HgCr2O4 in I41/amd, -1% biaxial strain in the (100) plane by PBEsol -> volume 11 Å³/atom; vs measured: unstrained HgCr2O4 (Fd-3m): volume = 11.53 Å³/atom (293 K, diffraction)
Ga5In3As7Sb in Pm by r2SCAN (remark: doubtful) -> extinction coefficient at 589 nm 0.940
BaSr3Pb4Bi4S2 in Amm2 by BLYP (remark: doubtful: the gap is so narrow that the bands may be crossed or inverted) -> calculated band gap 0.0 eV
cubic perovskite NbBaO3 in Pm-3m, P = 3 GPa by optB88-vdW -> density of states within about 0.2 eV of the Fermi level 0.252 states/eV per atom
Y2Au3Si in Pmm2, +1.5% biaxial strain in the (100) plane by TPSS -> calculated band gap 0.0 eV
BaLuCuFeO5 in P4mm by sX-LDA (remark: not the ground state; doubtful: the run may have ended in a false, metastable or unconverged electronic or spin state) -> net magnetic moment 0.6 μB/atom
Au2Cu2AgPd3 in R3m, lattice parameters set to Ni3AgCu2Au2 values by EV93 -> density of states within about 0.2 eV of the Fermi level 0.330 states/eV per atom
VRbN2 in Fd-3m by PBEsol -> shear modulus (Hill average) 37.24 GPa, Young's modulus (Hill average) 100.4 GPa, elastic constant C11 140.4 GPa, elastic constant C12 95.52 GPa, elastic constant C44 52.28 GPa